compound	space group	case	method	remark	result	measured
CrBO3	R-3c	AFM, alternating (0001) planes	PW91	doubtful: it includes the strain energy of another functional's geometry	energy relative to the ferromagnetic start 8.81 meV per Cr atom	-
In2AlN3	P3m1	-	PET-OMat-S (machine-learned potential)	-	volume 14.2 Å³/atom	-
Ga7PAs6	R3m	-3.6% biaxial strain parallel to (0001)	DFT-PBE	-	volume 22.0 Å³/atom	-
NbN	I41md	-	WC	-	computed smallest direct gap 0.630 eV	-
PdFe	Pm-3m	-	DFT-r2SCAN	not the ground state	net magnetic moment 1.78 μB/atom	Fe0.5Pd0.5 (alloy, Fm-3m): saturation moment per atom = 1.586 μB
HfSiN2O	Cm	lattice parameters set to GeSiN2O values	PBE0	-	computed band gap 5.36 eV	-
KMgNiO6I	P312	-	mBJ	doubtful	hole mass (harmonic mean over directions) 4.787 m_e	-
Sb2SSeTe	-	2D form, under an in-plane biaxial strain of +1.5%	r2SCAN+D3(BJ)	doubtful	ionization energy 5.17 eV	-
SbGaAs2	R3m	-	DFT (LDA)	-	lowest optical phonon at the zone centre (negative if imaginary) 20.30 cm⁻¹	-
Sr2AlNbO6	P4/mmm	+1.6% biaxial strain in the (001) plane	optB88-vdW	-	volume 12.5 Å³/atom	-
LuTeF	R-3m	-	DFT-PBEsol	-	density 7.893 g/cm³; mean distance to the nearest neighbour 2.643 Å; lattice constant a 4.043 Å; lattice constant c 28.68 Å; mean distance from the Te site to its 4 nearest neighbours 2.952 Å	-
PtCu5	R-3m	-	MACE-MPA-0 (machine-learned potential)	-	volume 15.6 Å³/atom	-
HfMoN2	P3m1	-	AM05	-	volume 10.7 Å³/atom	-
GaInAsSb	P3m1	-0.75% biaxial strain in the (0001) plane	DFT-PBE	-	strain normal to the (0001) plane 0.375 %	-
VTiSi2	Cmmm	-	PET-MAD-S 1.6 (machine-learned potential)	-	lowest optical phonon at the zone centre (negative if imaginary) 106.4 cm⁻¹	-
w-AlN	-	-	MACE-MPA-0 (machine-learned potential)	-	volume 10.7 Å³/atom	volume = 10.43 Å³/atom (diffraction)